Computed values

crystal, symmetry, method, V/N [Å³/atom], measured
CaI2, P-3m1, vdW-DF2, 44, -
Y5Sn3, P63/mcm, revPBE+D3, 27, volume = 28.03 Å³/atom (diffraction)